Simulation summary

We ran r2SCAN+rVV10 on TeSeO4 in Cc, no. 9 and found that its volume is 15.7 Å³ per atom. In the lab, TeSeO4 (P1) shows a volume of 15.14 Å³/atom (diffraction).
When V3AsN in Cmcm, no. 63 is calculated with PBE, the volume is 12.0 Å³ per atom.